Simulation summary

* K2ZrTeO6 (space group Fm-3m): DFT (PBEsol) electron effective mass m* 0.41 m0
* BaHHgSb (space group P4/nmm, no. 129): r2SCAN meta-GGA theoretical energy band gap 0.00 eV
* L12 FePd3, at 10 GPa: r²SCAN+SOC DOS within ~0.2 eV of EF 0.628 states/eV per atom, maximum spin magnetic moment on a single atom 3.463 Bohr magnetons, maximum absolute m_orb over all atomic sites 0.057 Bohr magnetons [experiment: FePd3 (Cu3Au type, Pm-3m) at ambient pressure: ordered moment = 2.73 μB (for Fe, 300 K, neutron diffraction and magnetization)]
* AlF4Ga2InO4 (space group Amm2, no. 38): HSE06 hybrid DFT formation energy from the elements -2.39 eV per atom
* AlAsInP (space group Cc, no. 9): DFT (PBEsol) atomic volume 23.9 Å³/atom
* Ag2CdSe4 (space group I41/a), at 2 GPa: r2SCAN meta-GGA (remark: doubtful: the cell's symmetry or starting geometry may have kept it from a lower structure) relative volume change -3.431 %
* nickel germanate (Ni2GeO4) (space group Fd-3m, no. 227), at 8 GPa: r²SCAN+rVV10 total magnetic moment per atom 0.57 μB per atom
* Mo6NbW (space group Amm2, no. 38): HSE06 hybrid DFT theoretical energy band gap 0.00 eV
* IrNiPtTi (space group Pmmm, no. 47): HSE06 hybrid DFT bulk modulus K 268 GPa
* Ba2OPo (space group P4/nmm, no. 129): r2SCAN meta-GGA εs 16.5
* Si4Ti3Zr (space group Cm, no. 8), -1% uniaxial strain along [100]: HSE06 hybrid DFT atomic volume 15.3 Å³/atom
* Cr2Ta (space group Fd-3m, no. 227): PET-OMAD-S (machine-learned potential) atomic volume 13.4 Å³/atom [experiment: Cr2Ta (P63/mmc): volume = 14.11 Å³/atom (diffraction)]
* GaO2SZr4 (space group P-6m2, no. 187), on the lattice of Zr4GaN2S: DFT (PBEsol) DOS within ~0.2 eV of EF 0.841 states/eV per atom
* LuAsS2 (space group Cm): PET-MAD-S 1.6+D3(BJ) (machine-learned potential) Hill shear modulus 18.46 GPa, VRH Young's modulus 47.41 GPa, νH 0.284, polycrystalline longitudinal elastic wave velocity vl 3.433 km s⁻¹, transverse sound velocity vt of the polycrystalline aggregate 1.886 km s⁻¹, elastic Debye temperature θD 213.7 K
* MgZnO2 (space group C2/m), at 5 GPa: HSE06 hybrid DFT theoretical energy band gap 4.21 eV [experiment: MgZnO2 (alloy, P63mc): band gap = 4.5 eV (film)]
* SrPt3Tl2 (space group P6/mmm): TM formation energy from the elements -0.33 eV per atom
* NbPt2Ru (space group P4/mmm, no. 123): SCAN atomic volume 14.8 Å³/atom
* LaPdZn2Al (space group Imm2): DFT-LDA DOS within ~0.2 eV of EF 0.722 states/eV per atom
* IInTe (space group P-1, no. 2): DFT-LDA atomic volume 36.7 Å³/atom [experiment: IInTe (P21/c): volume = 38.96 Å³/atom (diffraction)]
* MgPt2Al (space group P4/mmm): HISS frequency of the lowest Γ-point optical mode (negative values denote imaginary frequencies) 77.42 1/cm
* AgCuHgS4Sn (space group I-4, no. 82): DFT-LDA theoretical energy band gap 0.00 eV
* Al2BGaN4 (space group P3m1, no. 156): DFT (PBEsol) transverse sound velocity vt of the polycrystalline aggregate 4.734 km s⁻¹, elastic Debye temperature θD 742.5 K
* RbTaF6 (space group Fm-3m), +1% uniaxial strain along [111]: GW (G0W0 from r²SCAN) theoretical energy band gap 11.42 eV
* Cs2Se3Ti (space group Cmcm, no. 63), -1% biaxial strain in the (010) plane: r2SCAN meta-GGA (remark: without LO-TO splitting) highest Γ-point phonon frequency 353 1/cm